Calculated properties

compound & space group & method & result & expt. \\
\hline
hcp Nb & - & PET-MAD-S 1.6 (machine-learned potential) & volume per atom 18.7 Å³/atom & Nb (Im-3m): volume 18.07 Å³/atom (diffraction) \\
Mg2TaN3 & Cmce & HSE06 & computed bandgap 2.54 eV & - \\